Simulation summary

- LiGaS2 (space group P-3m1): HSE06@PBE computed band gap 2.31 eV; vs measured: LiGaS2 (orthorhombic Pna21): band gap = 4.15 eV (single crystal, optical absorption)
- MgSnGe4O6, ultrathin sheet: DFT (r2SCAN) computed band gap 2.88 eV
- In3As2Sb (space group P3m1), (11-20) facet, 6.6 Å film: DFT-LDA computed band gap 0.32 eV
- 3R-WS2 (space group R3m), sheet, 4 layers: r2SCAN+rVV10 computed band gap 1.13 eV; vs measured: WS2 (R3m): optical gap = 2.02 eV (film, 1 layer, photoluminescence band centre)
- NbW (space group Cmme), (0 1 0) facet, 4.6 Å film: WC computed band gap 0.00 eV
- ordered Sn0.5Si0.5C (space group P3m1), (11-20) facet, 5.0 Å film: DFT (PBE) (remark: doubtful: the gap is so narrow that the bands may be crossed or inverted) computed band gap 0.08 eV
- B3AlP2As2 (space group Cm), (0 1 0) facet, 5.1 Å film: DFT (PBE) computed band gap 0.00 eV
- TlGaSe2 (space group I4/mcm): HSE06@PBE computed band gap 0.63 eV; vs measured: TlGaSe2 (monoclinic, C2/c): band gap = 1.95 eV (indirect)
- ordered BiSbSe1.5S1.5 (space group Cm), ultrathin sheet, 2 layers: PBE+D3(BJ) computed band gap 0.39 eV
- SnO2 (space group I-4), (1 0 0) facet, 10.0 Å film: DFT (r2SCAN) computed band gap 2.24 eV; vs measured: bulk SnO2 (P42/mnm): band gap = 3.54 eV
- SnSi2Ge3 (space group P3m1): rev-vdW-DF2 computed band gap 0.00 eV
- Hf2TiSiO8 (space group Imm2): hybrid DFT (HSE06) computed band gap 3.92 eV
- NaTaN2 (space group R-3m), (11-20) facet, 7.8 Å film: HSE06@PBE computed band gap 2.09 eV
- PbSnTe2, film, in (110) orientation,, about 10 Å thick ({100} on the underlying cubic axes), with Cd for the outermost Sn: DFT-LDA computed band gap 0.00 eV
- MgCd4Se5 (space group R3m): PBE+D3(BJ) computed band gap 0.71 eV
- AgCuCl2 (space group P3m1): hybrid DFT (HSE06) computed band gap 2.05 eV